Calculated properties

[rev-vdW-DF2] 2H-tantalum diselenide: volumetric mass density = 8.44 g/cm³, decomposition energy (negative if stable) = 5 meV atom⁻¹, total density of states (TDOS) at E_F = 0.93 per eV per atom; vs observed: density 8.66 g/cm³ (2H)
[DFT-r2SCAN] trigonal Al3Ca3O14SbSi2 (P321): net magnetic moment μ = 0.0 Bohr magnetons per atom
[DFT-r2SCAN] orthorhombic FeGa (Pmna): net magnetic moment μ = 0.0 Bohr magnetons per atom
[r²SCAN+rVV10] monoclinic CeF7Zr (P21), (001) slab: surface energy = 0.3 J m-2
[DFT-r2SCAN] tetragonal sodium alanate: net magnetic moment μ = 0.0 Bohr magnetons per atom
[DFT-r2SCAN] LiH (Fm-3m): K_0 = 36 GPa; vs observed: bulk modulus 31.67 GPa (single crystal, 298 K, natural Li isotopes, adiabatic)
[the RPA on formation and cohesion (on r²SCAN's orbitals)] sulvanite-type copper niobium sulfide: atomisation energy per atom within the random phase approximation (RPA) = 4.13 eV atom⁻¹, ΔE_f^RPA = -0.67 eV atom⁻¹
[r²SCAN+rVV10] Ho4InSe2 (Cmcm), (011) surface: surface energy = 1.1 J m-2
[the RPA on the volume (on r²SCAN's orbitals)] monoclinic N2SiSr (P21/c): V_0 (RPA) = 13.68 A^3/atom; vs observed: volume 13.81 Å³/atom (diffraction)
[DFT-r2SCAN] rhombohedral magnesium nitride chloride (Mg2NCl) (R-3m), (0001) slab: E_vac − E_VBM = 5.8 eV
[PBEsol+DMFT at 600 K with a fixed double counting] Mn5Ge (Cmmm): minimum of the magnetic-ion character at the VBM and at the CBM (DMFT, 0 if gapless or if the gap is set by a wide band) = 0.00 %, average long-lived magnetic moment of the Mn atoms from DMFT = 3.10 Bohr magnetons
[DFT-r2SCAN] hexagonal BiC2Zr3 (P63/mmc): volumetric mass density = 8.33 g/cm³, decomposition energy (negative if stable) = -11 meV atom⁻¹, E_coh per atom = 6.62 eV atom⁻¹, total density of states (TDOS) at E_F = 0.32 per eV per atom